Cd7Te8Zn (F-43m, no. 216), Te-site Sb (Sb_Te) by the study of a defect (r2SCAN+rVV10, against HSE06's band edges) => defect formation energy E_f (E_F at midgap, most favorable chemical potentials) 0.54 eV, defect formation energy at mid-gap on the lowest-energy site under the most favorable growth conditions 0.54 eV
HfNi12Ga3 (P4/mmm) by r2SCAN => calculated band gap 0.00 eV
Ag3STe (P-1, no. 2) by r2SCAN+rVV10 => mass density 7.36 g/cm3, formation energy ΔE_cp relative to the most competing phases 57 meV atom⁻¹, atomization energy per atom 3.05 eV per atom, density of states at the Fermi level 0.33 per eV per atom
CdCuGaS3 (I-42d, no. 122) by r2SCAN => ε_∞ (r2SCAN) 6.93
(001) Hg2Mg3Se5 surface (I-4m2, no. 119) by r2SCAN+rVV10 (remark: may be polar) => surface energy per unit area 1.35 J m-2
GdKSe4 (P4/nbm, no. 125) by r2SCAN => largest atomic magnetic moment 7.02 μ_B, volume magnetization μ_0M 0.00 T, lowest energy among non-FM spin configurations, referenced to FM -3 meV per magnetic atom
sulvanite-type Cu3TaSe4 (P-43m) by r2SCAN => hydrogenic donor ionization energy E_D 355.2 meV, donor Bohr radius 2.93 Å, static relative permittivity ε_r screening a point charge 6.8
Y2MoO6 (P212121) by r2SCAN+U => volume 12.9 A^3/atom [experimental value: Y2MoO6 (C2/c): volume 12.70 Å³/atom (diffraction)]
In2HfF6 (P-3m1), (0001) surface by r2SCAN => surface energy per unit area 0.07 J m-2
KErW2O8 (C2/c) by HSE06 (remark: 4f levels left out) => calculated minimum direct band gap 5.08 eV
O24Ra8Ti7Zr (I4mm, no. 107) by r2SCAN => net magnetic moment μ 0.00 μ_B/atom
FeCu3Al4 (P4/mmm) by r2SCAN => volume 12.6 A^3/atom